formula, symmetry, case, theory, remark, result, measured
hexagonal VMo3N4, No. 187, -, PBE, -, mean density of states in a window of roughly ±0.2 eV centred on E_F 0.469 states/eV per atom, -
tetragonal TiMoN, No. 109, on the lattice of TiMoC, LDA, -, mean density of states in a window of roughly ±0.2 eV centred on E_F 0.875 states/eV per atom, -
hexagonal AlCu, No. 187, -, RPBE, -, mean density of states in a window of roughly ±0.2 eV centred on E_F 0.233 states/eV per atom; average band velocity magnitude at E_F 8.906 10⁵ m/s; direction-averaged Drude plasma frequency 6.330 eV; basal-plane Drude plasma energy ħω_p 6.290 eV; Drude ħω_p (c-axis component) 6.410 eV; orientation-averaged ρλ product 12.58 10⁻¹⁶ Ω m², -
hcp Hf, P63/mmc, -, WC, -, mean density of states in a window of roughly ±0.2 eV centred on E_F 0.799 states/eV per atom; average band velocity magnitude at E_F 3.518 10⁵ m/s, -
tetragonal AgMo3, No. 123, -, r2SCAN, doubtful, mean density of states in a window of roughly ±0.2 eV centred on E_F 0.887 states/eV per atom, -
NiAs-type PtSn, No. 194, at 4 GPa, LDA, -, mean density of states in a window of roughly ±0.2 eV centred on E_F 0.344 states/eV per atom; average band velocity magnitude at E_F 10.04 10⁵ m/s, -
AlB2-type zirconium diboride, -, -, PBEsol+SOC, -, mean density of states in a window of roughly ±0.2 eV centred on E_F 0.098 states/eV per atom, -
PtIn2, Fm-3m, -, r2SCAN, -, mean density of states in a window of roughly ±0.2 eV centred on E_F 0.363 states/eV per atom; average band velocity magnitude at E_F 11.88 10⁵ m/s; direction-averaged Drude plasma frequency 7.988 eV; orientation-averaged ρλ product 9.470 10⁻¹⁶ Ω m², -
rock-salt YSb, Fm-3m, -, PBEsol, -, mean density of states in a window of roughly ±0.2 eV centred on E_F 0.149 states/eV per atom; polycrystalline shear modulus in the Voigt-Reuss-Hill approximation 36.67 GPa; isotropic Young's modulus in the Voigt–Reuss–Hill (VRH) scheme 92.69 GPa; C11 162.2 GPa; C12 17.01 GPa; C44 22.34 GPa, -
epsilon-TiH2, I4/mmm, at 2.5 GPa, r2SCAN, -, mean density of states in a window of roughly ±0.2 eV centred on E_F 0.316 states/eV per atom; average band velocity magnitude at E_F 2.894 10⁵ m/s; direction-averaged Drude plasma frequency 3.300 eV; basal-plane Drude plasma energy ħω_p 3.229 eV; Drude ħω_p (c-axis component) 3.438 eV; orientation-averaged ρλ product 15.86 10⁻¹⁶ Ω m², -
PtAgCu2, I-4m2, -, revPBE, -, mean density of states in a window of roughly ±0.2 eV centred on E_F 0.341 states/eV per atom; average band velocity magnitude at E_F 7.928 10⁵ m/s, -
MgAl, Fd-3m, on the lattice of LiAl, r2SCAN, -, mean density of states in a window of roughly ±0.2 eV centred on E_F 0.389 states/eV per atom, -
tetragonal RuCoSi2, No. 123, -, r2SCAN, -, mean density of states in a window of roughly ±0.2 eV centred on E_F 0.423 states/eV per atom; average band velocity magnitude at E_F 4.058 10⁵ m/s; direction-averaged Drude plasma frequency 4.398 eV; basal-plane Drude plasma energy ħω_p 4.866 eV; Drude ħω_p (c-axis component) 3.264 eV; orientation-averaged ρλ product 13.03 10⁻¹⁶ Ω m², -
rhombohedral ZrVN2, No. 166, -, PBEsol, -, mean density of states in a window of roughly ±0.2 eV centred on E_F 0.484 states/eV per atom; average band velocity magnitude at E_F 4.467 10⁵ m/s; polycrystalline shear modulus in the Voigt-Reuss-Hill approximation 165.1 GPa; isotropic Young's modulus in the Voigt–Reuss–Hill (VRH) scheme 416.1 GPa; C11 484.8 GPa; C12 165.6 GPa, -
Ru3Ir, P-6m2, -, RPBE, -, mean density of states in a window of roughly ±0.2 eV centred on E_F 0.821 states/eV per atom; average band velocity magnitude at E_F 5.704 10⁵ m/s, -
hcp zirconium, -, -, PBE, -, mean density of states in a window of roughly ±0.2 eV centred on E_F 1.028 states/eV per atom; average band velocity magnitude at E_F 3.258 10⁵ m/s; polycrystalline shear modulus in the Voigt-Reuss-Hill approximation 33.13 GPa; isotropic Young's modulus in the Voigt–Reuss–Hill (VRH) scheme 88.92 GPa; C11 140.6 GPa; C12 67.84 GPa, "shear modulus 34.3 GPa, Young's modulus 99.1 GPa (298 K, ultrasonic sound velocities), C11 143.4 GPa (hcp, single crystal, 298 K), C12 72.8 GPa (single crystal, ultrasonic)"
hexagonal LaCdGe, No. 194, on the lattice of LaAuGe, PBE, -, mean density of states in a window of roughly ±0.2 eV centred on E_F 0.725 states/eV per atom, -
AlB2-type NbB2, P6/mmm, -0.5% uniaxial strain along [0001], rev-vdW-DF2, -, mean density of states in a window of roughly ±0.2 eV centred on E_F 0.343 states/eV per atom; average band velocity magnitude at E_F 8.193 10⁵ m/s; energy relative to the unstrained structure 0.245 meV atom⁻¹; axial stress under uniaxial loading (tensile positive) -1.742 GPa, -
tetragonal PdTi, No. 123, -, AM05, -, mean density of states in a window of roughly ±0.2 eV centred on E_F 1.173 states/eV per atom; average band velocity magnitude at E_F 3.879 10⁵ m/s, -
α-titanium, No. 194, -, r2SCAN, -, mean density of states in a window of roughly ±0.2 eV centred on E_F 0.899 states/eV per atom; average band velocity magnitude at E_F 2.970 10⁵ m/s, -
B2 TiRu, -, -, r2SCAN, -, mean density of states in a window of roughly ±0.2 eV centred on E_F 0.225 states/eV per atom; average band velocity magnitude at E_F 7.493 10⁵ m/s; polycrystalline shear modulus in the Voigt-Reuss-Hill approximation 118.7 GPa; isotropic Young's modulus in the Voigt–Reuss–Hill (VRH) scheme 303.7 GPa; C11 456.2 GPa; C12 116.3 GPa, -
TiHfCN, P4/mmm, -, AM05, -, mean density of states in a window of roughly ±0.2 eV centred on E_F 0.280 states/eV per atom; average band velocity magnitude at E_F 6.924 10⁵ m/s, -
Cu3Au-type ScPt3, -, -, r2SCAN, -, mean density of states in a window of roughly ±0.2 eV centred on E_F 0.661 states/eV per atom; average band velocity magnitude at E_F 4.086 10⁵ m/s; direction-averaged Drude plasma frequency 4.935 eV; orientation-averaged ρλ product 10.26 10⁻¹⁶ Ω m², -
Mo3Cu, Pm-3m, -, PBE, -, mean density of states in a window of roughly ±0.2 eV centred on E_F 0.592 states/eV per atom; average band velocity magnitude at E_F 6.160 10⁵ m/s, -
Mo (molybdenum), -, +1% uniaxial strain along [111], revPBE, -, mean density of states in a window of roughly ±0.2 eV centred on E_F 0.631 states/eV per atom; average band velocity magnitude at E_F 7.771 10⁵ m/s; direction-averaged Drude plasma frequency 8.385 eV; basal-plane Drude plasma energy ħω_p 8.370 eV; Drude ħω_p (c-axis component) 8.414 eV; orientation-averaged ρλ product 6.225 10⁻¹⁶ Ω m², "Mo (Im-3m): product of resistivity and mean free path 7.7 10⁻¹⁶ Ω m² (film, 295 K, by Fuchs' model, Fuchs-Sondheimer fit of resistivity against thickness); unstrained Mo (Im-3m): plasma energy 7.46 eV (by Drude fit to optical constants), plasma energy 7.2 eV (295 K, Drude fit)"
tetragonal TiTaC2, No. 123, on the lattice of ZrTaC2, r2SCAN, -, mean density of states in a window of roughly ±0.2 eV centred on E_F 0.322 states/eV per atom; average band velocity magnitude at E_F 6.567 10⁵ m/s, -
YAs, Fm-3m, on the lattice of ScAs, r2SCAN, -, mean density of states in a window of roughly ±0.2 eV centred on E_F 0.098 states/eV per atom; direction-averaged Drude plasma frequency 2.893 eV; orientation-averaged ρλ product 49.11 10⁻¹⁶ Ω m², -
Mo2SbP, P-6m2, on the lattice of Mo2AsP, PBE, -, mean density of states in a window of roughly ±0.2 eV centred on E_F 0.515 states/eV per atom; average band velocity magnitude at E_F 5.140 10⁵ m/s, -
rock-salt SnAs, Fm-3m, at 1.5 GPa, optB88-vdW, -, mean density of states in a window of roughly ±0.2 eV centred on E_F 0.345 states/eV per atom; average band velocity magnitude at E_F 13.94 10⁵ m/s, -
RuIr, P-6m2, on the lattice of LiIr, LDA, -, mean density of states in a window of roughly ±0.2 eV centred on E_F 0.846 states/eV per atom, -
cubic Ca3GeP, No. 221, -, PBEsol, -, mean density of states in a window of roughly ±0.2 eV centred on E_F 0.907 states/eV per atom; polycrystalline shear modulus in the Voigt-Reuss-Hill approximation 23.11 GPa; isotropic Young's modulus in the Voigt–Reuss–Hill (VRH) scheme 57.63 GPa; C11 90.57 GPa; C12 11.69 GPa; C44 15.91 GPa, -
rhombohedral NbTaC2, No. 166, on the lattice of ZrTaC2, PBEsol, -, mean density of states in a window of roughly ±0.2 eV centred on E_F 0.369 states/eV per atom; average band velocity magnitude at E_F 7.035 10⁵ m/s, -